Computed values

Within PBEsol, Pb4S3Se [P4/mmm] is found to have a G<sub>H</sub> of 31.39 GPa, a Young's modulus E in the Hill approximation of 79.72 GPa, an elastic constant C<sub>11</sub> of 98.91 GPa, an elastic constant C<sub>12</sub> of 61.99 GPa, an elastic constant C<sub>13</sub> of 14.07 GPa and an elastic constant C<sub>33</sub> of 141.6 GPa.
Within MACE-MPA-0 (machine-learned potential), CuMg2AlTe4 [I-42m] is found to have an E<sub>f</sub> of -0.6 eV/atom.
SrLaAgSe<sub>3</sub> [Cmcm] was studied in r2SCAN (remark: without LO-TO splitting), where its highest phonon wavenumber at q = 0 (without LO–TO splitting) equals 175 cm⁻¹.
BaHBrCl [Pm] (under an applied pressure of 4 GPa) was studied in HSE06, where its d<sub>max</sub> from Br to its first coordination shell equals 3.716 Å and its dilatation ΔV/V equals -10.68 %.
Within r2SCAN, GaAlP<sub>2</sub> [P2<sub>1</sub>/m] (remark: without LO-TO splitting) is found to have a highest phonon wavenumber at q = 0 (without LO–TO splitting) of 465 cm⁻¹.
NaLiBe<sub>2</sub>As<sub>2</sub> [P-3m1] was studied in PBEsol, where its Debye temperature derived from elastic moduli equals 429.7 K.
Within PET-OMat-S (machine-learned potential), Co<sub>3</sub>CdN [Pm-3m] is found to have a volume of 11 Å^3/atom. When Co3CdN (Pm-3m) is measured, the volume is 11.34 Å³/atom (diffraction).
Within SevenNet-0 (machine-learned potential), Zr<sub>2</sub>ZnAl [Pmmm] is found to have an E<sub>f</sub> of -0.4 eV/atom.
Within r2SCAN+rVV10, BaPd2Ga [R-3m] is found to have an E<sub>f</sub> of -0.7 eV/atom.
chalcopyrite GaAlN<sub>2</sub> was studied in HSE06, where its computed energy gap equals 4.2 eV.
Cd4S3Te [P-4m2] was studied in r2SCAN, where its lowest zone-centre optic mode frequency (negative when imaginary) equals 33.61 cm⁻¹, its directionally averaged lattice thermal conductivity κ<sub>L</sub> at room temperature equals 4.821 W/m·K, its lattice contribution to the thermal conductivity normal to the c axis at room temperature equals 5.517 W/m·K and its isotropic average of the lattice thermal conductivity tensor at room temperature in the absence of isotopic disorder equals 4.930 W/m·K.
Ti<sub>3</sub>GaC [Cmcm] (-2.4% [001] uniaxial strain) was studied in AM05, where its near-Fermi-level density of states (DOS, window half-width ≈ 0.2 eV) equals 0.708 states/eV per atom.
palmierite-type Ba<sub>3</sub>Nb<sub>2</sub>O<sub>8</sub> was studied in r2SCAN+D3(BJ)-ATM, where its E<sub>f</sub> equals -3.2 eV/atom.
sinoite (disilicon dinitride oxide) (+1.6% biaxial strain in (100), no Poisson relaxation) was studied in LDA, where its computed energy gap equals 4.7 eV.
Within r2SCAN, CsLiCdS<sub>2</sub> [P3m1] is found to have a hole effective mass (harmonic mean over directions) of 0.814 m0.
gallium(II) oxide (GaO) [Imm2] (+0.5% [010] uniaxial strain) was studied in MACE-MPA-0 (machine-learned potential), where its energy difference ΔE with respect to the unstrained lattice equals 0.107 meV atom⁻¹ and its axial stress under uniaxial loading (tensile positive) equals 0.436 GPa.
β-moly disilicide [P6<sub>2</sub>22] (+1.2% biaxial strain parallel to (10-10)) was studied in BEEF-vdW, where its lowest zone-centre optic mode frequency (negative when imaginary) equals 189.3 cm⁻¹.
Within PBEsol, zincblende boron nitride (+2.4% biaxial strain parallel to (110)) is found to have a volume of 6 Å^3/atom. As measured, unstrained BN (F-43m) has a volume of 5.91 Å³/atom (diffraction).
SnGe [P6<sub>3</sub>mc] was studied in HSEsol, where its computed energy gap equals 0.0 eV.
Within HSEsol, VSn<sub>3</sub>O<sub>8</sub> [Immm] is found to have a magnetic moment of 0.1 Bohr magnetons per atom.
Within vdW-DF3-opt1, MgLaZnIn<sub>2</sub> [I4mm] is found to have a near-Fermi-level density of states (DOS, window half-width ≈ 0.2 eV) of 0.303 states/eV per atom.
CAS2 (CaAl<sub>2</sub>Si<sub>2</sub>O<sub>8</sub>) [P-3] was studied in PET-OMAD-S (machine-learned potential), where its elastic constant C<sub>44</sub> equals 37.88 GPa, its Poisson's ratio from the Hill-averaged bulk and shear moduli equals 0.290, its speed of sound (longitudinal, polycrystalline) equals 7.683 km/s, its aggregate shear-wave velocity V<sub>S</sub> equals 4.180 km/s and its Debye temperature derived from elastic moduli equals 592.5 K. Experimentally, CaAl2Si2O8 (P-1) has a Debye temperature of 546 K (298 K, from elastic constants). Experimentally, CaAl2Si2O8 (anorthite, P-1) has a Poisson's ratio of 0.29 (298 K, average over crystal directions), a longitudinal speed of sound of 7050 m/s (298 K, average over crystal directions) and a transverse speed of sound of 3800 m/s (298 K, average over crystal directions).
Within PBEsol, La<sub>2</sub>Sc<sub>3</sub>P<sub>4</sub>As [Imm2] (+2.4% biaxial strain parallel to (010)) (remark: without LO-TO splitting) is found to have a highest phonon wavenumber at q = 0 (without LO–TO splitting) of 327 cm⁻¹.
Mg<sub>3</sub>ZnO<sub>4</sub> [Pmmm] (+2.4% biaxial strain in (001), no Poisson relaxation) was studied in r2SCANh, where its computed energy gap equals 4.4 eV.
Rb<sub>2</sub>SF<sub>4</sub>Br<sub>2</sub> [I4/mmm] was studied in HSE06, where its computed energy gap equals 2.0 eV.
Within PBEsol, wurtzite-derived beryllium silicon nitride (+0.8% biaxial strain parallel to (001)) is found to have a volume of 8 Å^3/atom. As measured, unstrained BeSiN2 (Pna21) has a volume of 8.36 Å³/atom (diffraction).
AgAlSiS<sub>4</sub> [I-4] was studied in MACE-MPA-0 (machine-learned potential), where its elastic constant C<sub>44</sub> equals 22.29 GPa, its Poisson's ratio from the Hill-averaged bulk and shear moduli equals 0.310, its speed of sound (longitudinal, polycrystalline) equals 4.573 km/s, its aggregate shear-wave velocity V<sub>S</sub> equals 2.400 km/s and its Debye temperature derived from elastic moduli equals 283.3 K.
Ba<sub>8</sub>P<sub>4</sub>SO [C2/m] was studied in PBEsol, where its highest Gamma-point phonon wavenumber of the calculated cell equals 347.5 cm⁻¹.
Within PBEsol, BaIr<sub>2</sub>Ni [R-3m] (remark: without LO-TO splitting) is found to have a highest phonon wavenumber at q = 0 (without LO–TO splitting) of 241 cm⁻¹.
HgZn<sub>2</sub>Te<sub>3</sub> [C2] was studied in PBEsol, where its electron effective mass m* equals 0.20 m0.
CsK<sub>2</sub>RbAu<sub>2</sub>P<sub>2</sub> [Pm] (+2% biaxial strain parallel to (001)) was studied in HSE06, where its volume equals 32 Å^3/atom.
SrOs<sub>2</sub>O<sub>6</sub> [P-31m] was studied in PBEsol, where its elastic constant C<sub>44</sub> equals 37.98 GPa, its Poisson's ratio from the Hill-averaged bulk and shear moduli equals 0.341, its speed of sound (longitudinal, polycrystalline) equals 4.413 km/s, its aggregate shear-wave velocity V<sub>S</sub> equals 2.168 km/s and its Debye temperature derived from elastic moduli equals 302.6 K.